Al2B3N5 [R3m, #160] by rSCAN -> calculated E_g 3.24 eV
trigonal LiNbO3 by HSE06@PBE -> calculated E_g 5.45 eV [observed: band gap 4.2 eV (trigonal, single crystal)]
Rb2TeCl3Br3 [R3m, #160] by HSE06@PBE -> calculated E_g 2.88 eV
BaSrHfZrO6 [F-43m] by HSE06@PBE -> calculated E_g 5.29 eV
Ni2TiAl [Fm-3m, #225] by PBEsol+SOC -> calculated E_g 0.00 eV [observed: band gap 0 eV (Heusler, a metal, no gap)]
CdAl2GeO6 [R3] by GLLB-SC -> calculated E_g 4.66 eV
ordered Sc0.5In0.5N [P4/mmm, #123], -1% uniaxial strain along [110] by GW (G₀W₀@PBE) -> calculated E_g 1.18 eV
Mg2CdIn2SiO8 [Cm] by r2SCAN -> calculated E_g 1.99 eV
InAl2As2Sb [P3m1, #156] by r2SCAN+SOC -> calculated E_g 0.00 eV
Zr3AlC2 MAX phase by RPBE -> calculated E_g 0.00 eV
TaCoNiSi2 [I-4m2, #119] by PW91 -> calculated E_g 0.00 eV
Pb3HfSn2O9 [Cmmm] by r2SCAN -> calculated E_g 3.16 eV
SnGe2O6 [C2, #5], +1% biaxial strain in the (010) plane by PBE0@PBE -> calculated E_g 5.08 eV
Co2Ni3Si10 [I4/mmm, #139], -3% biaxial strain in the (001) plane by PBE -> calculated E_g 0.00 eV
ordered K0.5Li0.5TaO3 [C2, #5], +1% biaxial strain in the (010) plane by PBEsol -> calculated E_g 4.20 eV
CuSn [P6/mmm, #191], +2.4% biaxial strain in the (0001) plane by RPBE -> calculated E_g 0.00 eV
GaAlSb2 [Cm], +0.8% uniaxial strain along [001] by PBE0@PBE -> calculated E_g 1.55 eV
TiSn4S8Se2 [P3m1, #156] by HSE06 -> calculated E_g 0.80 eV
Be2YN2Cl [P-6m2, #187] by GLLB-SC -> calculated E_g 2.68 eV
ordered In0.25Al0.75As [P-43m, #215] by PBE -> calculated E_g 1.15 eV
GeBi2SeTe3, sheet by HSE06 -> calculated E_g 0.99 eV
Zn2Sn3O8 [P6_3mc, #186] by HSE06@PBE -> calculated E_g 3.23 eV
HfTiO4 [P-4m2], at 12 GPa by GW (G₀W₀@PBE) -> calculated E_g 4.05 eV [observed: HfTiO4 (orthorhombic, Pbcn): optical gap 3.42 eV (film, annealed, indirect allowed transition, XPS Hf:Ti 0.38:0.62, optical absorption)]
SnC3O8 [C2/m, #12] by PBE -> calculated E_g 0.00 eV
lanarkite-type Pb2MoO5, -1% uniaxial strain along [010] by HSE06@PBE -> calculated E_g 3.89 eV [observed: unstrained Pb2MoO5 (C2/m): band gap 4.25 eV (single crystal, optical absorption edge)]
InBPAs [R3m, #160] by PBE+D3(BJ) -> calculated E_g 0.21 eV
InGa2Bi3 [P3m1], -0.8% biaxial strain in the (0001) plane by PBEsol -> calculated E_g 0.00 eV
HfPt2Se6 [P-3m1, #164], -0.5% uniaxial strain along [1-100] by rSCAN -> calculated E_g 0.00 eV
wurtzite SiC by r2SCAN -> calculated E_g 2.68 eV [observed: band gap 3.2 eV (2H)]
ordered Si0.5Ge0.5O2 [P6_3mc, #186] by PBE0@PBE -> calculated E_g 6.72 eV
Nb2Si2Ge3C [Fmm2, #42] by PBE -> calculated E_g 0.00 eV
Ge9C [Cm, #8] by r2SCAN -> calculated E_g 0.00 eV